Computed values

γ′-TaCo3, +1% uniaxial strain along [001] by r2SCAN => (ρλ)_ab 10.91 10⁻¹⁶ Ω m², c-axis resistivity scaling figure of merit (ρ0λ) 10.70 10⁻¹⁶ Ω m², E_strain 1.118 meV per atom, tension-positive uniaxial stress 3.062 GPa
α-NiS by PBE => E_form -0.3 eV atom⁻¹; vs observed: formation enthalpy -92.8 kJ/mol (NiAs type, 298 K)
LaAuGe (P6_3mc, hexagonal), -0.8% uniaxial strain along [0001] by r2SCAN => average volume per atom 24 A^3/atom; vs observed: unstrained LaAuGe (P63mc): volume 23.45 Å³/atom (diffraction)
WTiC (Cmmm, orthorhombic) by PET-MAD-S 1.6 (machine-learned potential) (remark: without LO-TO splitting) => highest-frequency Γ mode without LO–TO splitting 797 cm⁻¹
K2S (Fm-3m), at 6 GPa by TASK => theoretical band-gap energy 5.5 eV
CoPtNiAl3 (P4mm, tetragonal), on the lattice of IrPtNiAl3 by PBEsol => density of states within about 0.2 eV of the Fermi energy 0.495 states/eV per atom, spin polarization ratio near the Fermi energy 9.22 %, largest single-site spin moment (m_max) 0.384 Bohr magnetons, free-carrier plasma energy averaged over all directions 5.154 eV, ab-plane unscreened plasma frequency 5.265 eV, Drude plasma frequency for light polarized along c 4.925 eV
O3-NaCoO2 (R-3m) by PBE => me* 1.12 mₑ
NaSrAs (P-62m, hexagonal) by HSE06@PBE => theoretical band-gap energy 1.7 eV
omega-phase Ti, at 12 GPa by r2SCAN (remark: without LO-TO splitting) => highest-frequency Γ mode without LO–TO splitting 256 cm⁻¹
ordered Cs0.25Rb0.75I (Pm-3m, cubic) by PET-OMAD-S (machine-learned potential) => bulk modulus B0 9 GPa
HfZr2CN2 (P-3m1, trigonal), on the lattice of HfNb2CN2 by PBEsol => avg. NN distance rNN 2.205 Å, average Zr-site bond length (6 nearest neighbors) 2.245 Å
ordered Ta0.5Nb0.5Mo (Fm-3m, cubic) by MACE-MPA-0 (machine-learned potential) => bulk modulus B0 263 GPa
AlBAs2 (P3m1) by PET-OMAD-S (machine-learned potential) => lattice thermal conductivity at 300 K, averaged over x, y and z 47.89 W/mK, basal-plane (⊥ c) lattice thermal conductivity at T = 300 K 52.74 W/mK, lattice thermal conductivity κL along c at 300 K 38.17 W/mK, κl,avg (300 K, no isotope scattering) 48.31 W/mK
ThCr2Si2-type ScCo2Si2 by LAK => density of states within about 0.2 eV of the Fermi energy 0.362 states/eV per atom
AuAlGa (F-43m, cubic), 1 + 1 superlattice by PET-OMAD-S (machine-learned potential) => average volume per atom 18 A^3/atom
Nb3Al (Immm, orthorhombic) by PBE (remark: doubtful: it includes the strain energy of another functional's geometry) => E_form -0.1 eV atom⁻¹; vs observed: Nb3Al (Pm-3n): formation enthalpy -77 kJ/mol (powder, 298 K, Knudsen effusion vapour pressure)
PbSnSSe (R3m, rhombohedral) by PET-OMAD-S (machine-learned potential) => E_form -0.5 eV atom⁻¹
Cr (Im-3m) by PBEsol => unit cell dimension a 2.812 Å, density 7.765 g/cc, avg. NN distance rNN 2.435 Å, shortest Cr–neighbor distance in the first coordination shell 2.435 Å, longest center-to-vertex distance in the Cr coordination polyhedron 2.435 Å; vs observed: a = 2.884 Å (bcc, 298 K), density 7.19 g/cm³ (wrought metal)
Mo2RhAl5 (P4/mmm, tetragonal) by PBEsol => minimum optical phonon frequency ω_min at the Γ point (imaginary modes negative) 92.99 cm⁻¹, phonon contribution to the basal-plane electrical resistivity at 300 K 61.31 uOhm cm, phonon-limited resistivity along the c axis at 300 K 81.59 uOhm cm, electron-phonon mass enhancement parameter λ 0.697, electron MFP at 300 K 2.395 nm
fluorite-type CoSi2 (Fm-3m), +0.75% uniaxial strain along [001] by PBEsol => average volume per atom 13 A^3/atom; vs observed: unstrained CoSi2 (Fm-3m): volume 12.87 Å³/atom (diffraction)
ZnPt (P-6m2, hexagonal), on the lattice of LiPt by PET-OMat-S (machine-learned potential) => minimum optical phonon frequency ω_min at the Γ point (imaginary modes negative) 118.5 cm⁻¹
anatase (TiO2), +4.5% biaxial strain in the (110) plane, other dimensions held by PBEsol => avg. NN distance rNN 1.987 Å, shortest O–neighbor distance in the first coordination shell 1.987 Å, longest center-to-vertex distance in the O coordination polyhedron 2.022 Å
TiNiGe half-Heusler by AM05 => theoretical band-gap energy 0.7 eV
VNbCP (R3m, rhombohedral) by MACE-MPA-0 (machine-learned potential) => G_Hill 75.81 GPa, Young's modulus (Voigt–Reuss–Hill average) 199.9 GPa, elastic tensor component C11 321.4 GPa, elastic tensor component C12 114.2 GPa, elastic tensor component C13 137.1 GPa, elastic tensor component C33 243.0 GPa